Calculated properties

Within DFT (LDA), the (110) ordered NaBr0.2I0.8 surface (I4/mmm, tetragonal) (t_film = 12.7 Å) is found to have a computed direct gap Eg,dir of 3.533 eV.

the (100) AlB2As3 surface (I-4m2, tetragonal) (t_film = 8.9 Å) was studied in DFT-HSE06 (remark: doubtful: the gap is so narrow that the bands may be crossed or inverted), where its computed direct gap Eg,dir equals 0.833 eV.

Within HSE12, the (11-20) surface of KLiTlSb (R3m) (4.7 Å film) is found to have a computed direct gap Eg,dir of 1.498 eV.

the (0001) trigonal BiF3 surface (t_film = 10.7 Å) was studied in DFT (LDA), where its computed direct gap Eg,dir equals 4.601 eV.

ordered Hf0.8Zr0.2S0.8Se1.2 (Cm, monoclinic) was studied in HISS, where its computed direct gap Eg,dir equals 1.740 eV and its orientationally averaged effective hole mass (harmonic average) equals 0.307 m_0.

Within DFT-HSE06, LuBiO4 (P21/c, monoclinic) is found to have a computed direct gap Eg,dir of 2.072 eV.

Within r2SCAN+D3(BJ), AcZnPO (P4/nmm, tetragonal) is found to have a computed direct gap Eg,dir of 0.794 eV.

the (010) Sc2S3 surface (C2/c, monoclinic) (t_film = 16.3 Å) was studied in WC, where its computed direct gap Eg,dir equals 1.169 eV. Experiment gives bulk Sc2S3 (Fddd) a band gap of 2.8 eV.

the (100) MgSbSe2I surface (C2/m, monoclinic) (t_film = 6.6 Å) was studied in DFT (LDA), where its computed direct gap Eg,dir equals 0.882 eV.

ordered In0.5Ga0.5P (Cm, monoclinic) was studied in HISS (remark: doubtful: the result may owe much to the strain of another method's geometry), where its computed direct gap Eg,dir equals 2.262 eV. Measurements on In0.5Ga0.5P (alloy, F-43m) find a band gap of 1.9 eV (298 K, direct, random alloy (disordered Ga/In)).

the (110) LiI surface (Fm-3m, cubic) (t_film = 10.5 Å) was studied in LDA (VWN), where its computed direct gap Eg,dir equals 3.472 eV. Experimentally, bulk LiI (Fm-3m) has an optical gap of 5.94 eV (lowest exciton peak).

A film, in (001) orientation, of Na2TiO3 (approximately 8 Å thick, with K on the outermost Na sites) was studied in DFT-HSE06, where its computed direct gap Eg,dir equals 4.386 eV.

Within DFT-HSE06, the (101) CsHS surface (I4/m, tetragonal) (t_film = 6.0 Å) is found to have a computed direct gap Eg,dir of 4.099 eV.

the (110) SrAuAs surface (I41md, tetragonal) (t_film = 4.6 Å) was studied in HSE03, where its computed direct gap Eg,dir equals 0.452 eV.

The (110) surface of BaPo (Fm-3m) (10.0 Å film) was studied in DFT-PBEsol, where its computed direct gap Eg,dir equals 1.581 eV.

the (001) CaMgGe surface (P4/nmm, tetragonal) (t_film = 14.6 Å) was studied in BEEF-vdW (remark: doubtful: the gap is so narrow that the bands may be crossed or inverted), where its computed direct gap Eg,dir equals 0.033 eV.